DFT results

crystal & space group & system & method & remark & result & experiment \\
\hline
Sr$_2$Te$_3$ & #2 & in the Sr$_2$Se$_3$ lattice & AM05 & - & calculated direct band gap 0.535 eV & - \\
BaSrCuP$_2$ & #36 & under biaxial strain of -1% in the (001) plane & GGA-PBEsol & - & DOS within ~0.2 eV of E$_F$ 0.599 states/eV per atom; strain energy E$_s$ 1.448 meV per atom; avg. in-plane stress (+ = tension) -0.838 GPa & - \\
Zr2Mn6B & Fm-3m & - & r²SCAN & - & magnetization M 1.67 Bohr magnetons per atom & - \\
TaMoO$_5$ & #51 & - & r²SCAN & - & density 6.880 g/cm^3; mean nearest-neighbour distance 1.902 angstrom; unit-cell parameter a 7.411 angstrom; cell length b 3.814 angstrom; c lattice constant 6.096 angstrom; Ta-site bond length averaged over the 6 nearest neighbours 1.968 angstrom & - \\
BaAl$_2$HfO$_6$ & #123 & - & GGA-PBEsol & - & mean atomic volume 10.3 Å3/atom & - \\
FePb2TaO6 & I4/m & - & r²SCAN & not the ground state; doubtful & electron band mass 0.97 m₀ & - \\
cesium lithium tungstate (CsLiWO$_4$) & #82 & - & r²SCAN & - & mean atomic volume 22.0 Å3/atom & - \\
Na$_2$ZnBr$_4$ & #65 & under biaxial strain of -1% in the (001) plane & HSE & - & calculated direct band gap 4.530 eV; strain energy E$_s$ 0.699 meV per atom; avg. in-plane stress (+ = tension) -0.325 GPa & - \\
ScZrBi & #139 & - & PET-OMAD-S (machine-learned potential) & - & heat of formation -0.57 eV atom⁻¹ & - \\
RbK4AuAs2 & R-3m, no. 166 & - & MACE-MPA-0 (machine-learned potential) & without LO-TO splitting & ω$_{max}$(Γ) 185 cm-1 & - \\
Co$_3$PdNi$_4$ & #8 & - & HSE & - & DOS within ~0.2 eV of E$_F$ 0.235 states/eV per atom; spin polarization P close to the Fermi level -17.92 %; highest spin magnetic moment among all atomic sites 2.201 μB & - \\
MgCuP & #129 & - & HSE12 & - & Θ$_D$ (elastic) 458.6 K & - \\
TiAl2 & I41/amd & - & EAM (force field) & - & mean atomic volume 16.6 Å3/atom & TiAl2 (Cmmm): volume 16.09 Å³/atom (diffraction) \\
Sr$_2$ScBiSn$_2$O$_9$ & #65 & - & HSE & - & threshold energy for strong absorption (10 per micrometer) 4.204 eV; R(589 nm) 13.75 %; real refractive index (589 nm) 2.179; extinction coefficient at 589 nm 0.000; real refractive index (193 nm) 1.832; extinction coefficient at 193 nm 1.105 & - \\
TiNiCo2 & P4/mmm & - & r²SCAN & doubtful & DOS within ~0.2 eV of E$_F$ 0.519 states/eV per atom; Fermi velocity averaged over the Fermi surface 3.119 10⁵ m/s; spin polarization P close to the Fermi level -86.71 %; highest spin magnetic moment among all atomic sites 1.330 μB & - \\
ScTlSe$_2$O$_8$ & #164 & - & r²SCAN & - & mean atomic volume 17.2 Å3/atom & - \\
Sr4Hf3TiO11 & Pm & - & BEEF-vdW & - & calculated E$_{gap}$ 0.00 eV & - \\
RhAg7 & Fm-3m & - & PBEsol+DMFT & - & long-time d-shell moment in the paramagnet (maximum over sites) 0.117 μB; max. d-shell μ$_{inst}$ 1.143 μB; m*/m$_{band}$ 1.126 & - \\
Sc$_8$Cd$_3$Ag & #12 & +2.25% [010]/[100] shear strain & r²SCAN & - & DOS within ~0.4 eV of E$_F$ 1.294 states/eV per atom; strain energy E$_s$ 1.322 meV per atom; shear stress 0.835 GPa & - \\
KCaSbBr$_2$Cl$_4$ & #5 & - & r²SCAN+rVV10 & - & electron band mass 0.96 m₀ & - \\
HfPtCuIn & #129 & - & r²SCAN & doubtful & E − E(F$\bar{4}$3m ordering) 56.14 meV per atom & - \\
NbWAl$_2$Rh$_2$ & #44 & - & SevenNet-l3i5 (machine-learned potential) & - & mean atomic volume 15.0 Å3/atom & - \\
WS2 & P-6m2 & - & HLE17 & - & calculated E$_{gap}$ 1.41 eV & WS2 (P-6m2): optical gap 1.97 eV (film, 1 layer, optical absorption edge) \\
Cs$_2$HI & #127 & under biaxial strain of +0.5% in the (001) plane & GGA-PBEsol & - & electron band mass 0.60 m₀ & - \\